| Formula | Space group | Case | Theory | Remark | Result | lab value |
|---|---|---|---|---|---|---|
| SrZrO3 perovskite with 2 N on O sites and 1 oxygen vacancy per 8 f.u. | - | lowest-energy configuration found, zero stress, space group P1, pseudocubic axes with a ≤ b ≤ c | r2SCAN+rVV10 | not checked against measurements | cell parameter a 4.097 Å; b-axis lattice constant 4.109 Å; cell parameter along the c axis 4.127 Å; formula unit volume Vfu 69.48 Å3; mean octahedron–anion–octahedron bond angle 156.7 deg; greatest deviation of any interaxial angle from 90° 0.3 deg | - |
| Tb-doped polar orthorhombic Hf0.5Zr0.5O2 (Pca2₁) with Tb on 18.8% of cation sites and charge-compensating vacancies on 4.69% of O sites | - | no applied stress, one SQS realization with cell contents Hf13Zr13Tb6O61 | HSE06 | not checked against measurements; the polar phase is strongly distorted; a more distorted form of the stress-free polar phase is lower | unit-cell parameter a 5.260 Å; b lattice parameter 5.141 Å; unit-cell edge c 5.154 Å | - |
| GaN (wurtzite), Sr content 25% and Ti content 25% of cation sites | - | no applied stress, one SQS realization with cell contents Ga24Sr12Ti12N48 | r2SCAN | not checked against measurements | unit-cell parameter a 3.420 Å; unit-cell edge c 5.366 Å | - |
| layered hexagonal AlN alloyed with Zn and Zr (8.33% and 8.33% of the cation sublattice, respectively), flat layers imposed | - | epitaxially strained to the (0001) plane of the wurtzite phase at +2% biaxial strain, single Al40Zn4Zr4N48 SQS | LDA | not checked against measurements | unit-cell parameter a 3.209 Å; unit-cell edge c 4.382 Å | - |
| Pb-substituted perovskite SrTiO3 (2 Pb on Sr sites per 8 formula units) | - | unstressed Pm structure, one quasi-random configuration, a ≤ b ≤ c in pseudocubic notation | LDA | not checked against measurements | cell parameter a 3.850 Å; b-axis lattice constant 3.864 Å; cell parameter along the c axis 3.884 Å; formula unit volume Vfu 57.78 Å3; mean octahedron–anion–octahedron bond angle 170.3 deg; greatest deviation of any interaxial angle from 90° 0.1 deg | - |
| wurtzite GaN with 2.08% of the anions replaced by P | - | no external stress, supercell composition Ga48PN47 | LDA | not checked against measurements | unit-cell parameter a 3.166 Å; unit-cell edge c 5.164 Å | - |
| Ruddlesden-Popper Sr5Ti4O13 with 4 Ba for Sr in 2 formula units | - | lowest arrangement found, stress-free, space group Fmm2, the ideal Ruddlesden-Popper cell's axes a ≤ b | LDA | not checked against measurements | cell parameter a 3.895 Å; b-axis lattice constant 3.895 Å; cell parameter along the c axis 35.764 Å; formula unit volume Vfu 271.29 Å3; mean octahedron–anion–octahedron bond angle 178.4 deg | - |
| rock salt-type GaN:Li,Hf (8.33% Li, 16.7% Hf, relative to all cations) | - | no applied stress, one SQS realization with cell contents Ga36Hf8Li4N48 | LDA | not checked against measurements | unit-cell parameter a 4.266 Å | - |
| layered hexagonal AlN alloyed with Zn and Hf (8.33% and 8.33% of the cation sublattice, respectively), flat layers imposed | - | epitaxially strained to the (0001) plane of the wurtzite phase at -2% biaxial strain, single Al40Zn4Hf4N48 SQS | PBEsol | not checked against measurements | unit-cell parameter a 3.106 Å; unit-cell edge c 4.648 Å | - |
| OZn | P6_3mc, hexagonal | wurtzite, at a fixed hydrostatic pressure of 4 GPa | r2SCAN | - | a-axis lattice constant 3.213 Å; unit-cell edge length c 5.172 Å | - |
| (Be, O)-codoped zb-Al0.75Sc0.25N (Be on 2.08% of cation sites, O on 2.08% of anion sites) | - | no applied stress, one SQS realization with cell contents Al35Sc12BeN47O | LDA | not checked against measurements | unit-cell parameter a 4.451 Å | - |
| layered hexagonal AlN alloyed with Li and Ta (12.5% and 12.5% of the cation sublattice, respectively), flat layers imposed | - | no applied stress, one SQS realization with cell contents Al36Li6Ta6N48 | PBEsol | not checked against measurements | unit-cell parameter a 3.360 Å; unit-cell edge c 4.225 Å | - |
| sphalerite-type ZnO with Li and In occupying 25% and 25% of the cation sublattice, respectively | - | no applied stress, one SQS realization with cell contents Zn24Li12In12O48 | r2SCAN+rVV10 | not checked against measurements | unit-cell parameter a 4.604 Å | - |
| Zn-doped polar orthorhombic Hf0.5Zr0.5O2 (Pca2₁) with Zn on 3.12% of cation sites and charge-compensating vacancies on 1.56% of O sites | - | (111) growth plane, +2% biaxial strain, disorder represented by a single quasi-random Zr16Hf15ZnO63 supercell | PBEsol | not checked against measurements | unit-cell parameter a 5.289 Å; b lattice parameter 5.076 Å; unit-cell edge c 5.096 Å | - |
| GaN, layered hexagonal, buckling suppressed by constraint, In dopant on 8.33% of cation sites | - | epitaxially strained to the (0001) plane of the wurtzite phase at +3% biaxial strain, single Ga44In4N48 SQS | r2SCAN | not checked against measurements | unit-cell parameter a 3.311 Å; unit-cell edge c 4.854 Å | - |
| Sc,V-codoped polar orthorhombic HfO2 (Pca2₁) with 6.25% Sc and 6.25% V on the cation sites | - | no applied stress, one SQS realization with cell contents Hf28Sc2V2O64 | r2SCAN+rVV10 | not checked against measurements | unit-cell parameter a 5.254 Å; b lattice parameter 4.993 Å; unit-cell edge c 5.037 Å | - |
| rock salt-type AlN:Ga,Lu (16.7% Ga, 16.7% Lu, relative to all cations) | - | no applied stress, one SQS realization with cell contents Al32Ga8Lu8N48 | PBEsol | not checked against measurements | unit-cell parameter a 4.220 Å | - |
| Ge4La3Rh4 | Immm, orthorhombic | lattice parameters a < b < c | r2SCAN | - | a-axis lattice constant 4.192 Å; b lattice parameter 4.244 Å; unit-cell edge length c 25.364 Å | a = 4.175, b = 4.241, c = 25.234 Å (X-ray diffraction, on the paper's own axes) |
| TiO2:Gd,F (rutile, 1 Gd_Ti + 1 F_O in 16 f.u.) | - | most stable configuration found, cell and ions fully relaxed, Cm symmetry, ideal rutile axes (a ≤ b) | r2SCAN+rVV10 | not checked against measurements; the rutile cell can't hold a distortion that may lower it | cell parameter a 4.611 Å; b-axis lattice constant 4.613 Å; cell parameter along the c axis 3.004 Å; formula unit volume Vfu 31.94 Å3; greatest deviation of any interaxial angle from 90° 1.1 deg | - |
| layered hexagonal AlN alloyed with In and La (8.33% and 8.33% of the cation sublattice, respectively), flat layers imposed | - | no applied stress, one SQS realization with cell contents Al40In4La4N48 | PBEsol | not checked against measurements | unit-cell parameter a 3.407 Å; unit-cell edge c 4.407 Å | - |
| Ge,Ce-codoped polar orthorhombic Hf0.5Zr0.5O2 (Pca2₁) with 6.25% Ge and 6.25% Ce on the cation sites | - | no applied stress, one SQS realization with cell contents Hf14Zr14Ge2Ce2O64 | LDA | not checked against measurements | unit-cell parameter a 5.223 Å; b lattice parameter 5.013 Å; unit-cell edge c 5.028 Å | - |
| F2Sr | Fm-3m, cubic | CaF2-type | PBEsol | - | a-axis lattice constant 5.761 Å | a = 5.8 Å |
| Y-doped polar orthorhombic ZrO2 (Pca2₁) with Y on 12.5% of cation sites and charge-compensating vacancies on 3.12% of O sites | - | (001) growth plane, -2% biaxial strain, disorder represented by a single quasi-random Zr28Y4O62 supercell | PBEsol | not checked against measurements; a more distorted form of the stress-free polar phase is lower | unit-cell parameter a 5.163 Å; b lattice parameter 4.988 Å; unit-cell edge c 5.213 Å | - |
| layered hexagonal AlN alloyed with Ca and Hf (8.33% and 8.33% of the cation sublattice, respectively), flat layers imposed | - | epitaxially strained to the (0001) plane of the wurtzite phase at -1% biaxial strain, single Al40Ca4Hf4N48 SQS | r2SCAN | not checked against measurements | unit-cell parameter a 3.175 Å; unit-cell edge c 4.633 Å | - |
| rock salt-type AlN:Be,Ti (25% Be, 25% Ti, relative to all cations) | - | no applied stress, one SQS realization with cell contents Al24Be12Ti12N48 | PBEsol | not checked against measurements | unit-cell parameter a 4.071 Å | - |
| layered hexagonal GaN alloyed with Li and Hf (2.08% and 4.17% of the cation sublattice, respectively), flat layers imposed | - | no applied stress, one SQS realization with cell contents Ga45Hf2LiN48 | LDA | not checked against measurements | unit-cell parameter a 3.297 Å; unit-cell edge c 4.663 Å | - |
| polar orthorhombic (Pca21) ZrO2 with Tm on 6.25% of the cation sites and compensating vacancies on 1.56% of the O sites | - | stress-free, one quasi-random Zr30Tm2O63 cell | LDA | not checked against measurements | unit-cell parameter a 5.218 Å; b lattice parameter 5.029 Å; unit-cell edge c 5.056 Å | - |
| Tm-doped polar orthorhombic HfO2 (Pca2₁) with Tm on 6.25% of cation sites and charge-compensating vacancies on 1.56% of O sites | - | no applied stress, one SQS realization with cell contents Hf30Tm2O63 | r2SCAN | not checked against measurements | unit-cell parameter a 5.257 Å; b lattice parameter 5.044 Å; unit-cell edge c 5.085 Å | - |
| ZnO with 12.5% cation-site La doping compensated by 6.25% cation-site vacancies in the layered-hexagonal (h-BN-type) phase, layers held planar | - | no applied stress, one SQS realization with cell contents Zn39La6O48 | LDA | not checked against measurements | unit-cell parameter a 3.411 Å; unit-cell edge c 4.588 Å | - |
| layered hexagonal (held flat) AlN with Ca on 8.33% of the cation sites and Zr on 8.33% of the cation sites | - | clamped to the wurtzite phase's (0001) plane at +2% biaxial strain, one quasi-random Al40Ca4Zr4N48 cell | r2SCAN | not checked against measurements | unit-cell parameter a 3.275 Å; unit-cell edge c 4.466 Å | - |
| Ca-substituted ZnS in the rocksalt structure (Ca cation-site fraction 50%) | - | no applied stress, one SQS realization with cell contents Zn24Ca24S48 | LDA | not checked against measurements | unit-cell parameter a 5.341 Å | - |
| ZnO with 4.17% cation-site Y doping compensated by 2.08% cation-site vacancies in the layered-hexagonal (h-BN-type) phase, layers held planar | - | no applied stress, one SQS realization with cell contents Zn45Y2O48 | PBEsol | not checked against measurements | unit-cell parameter a 3.431 Å; unit-cell edge c 4.469 Å | - |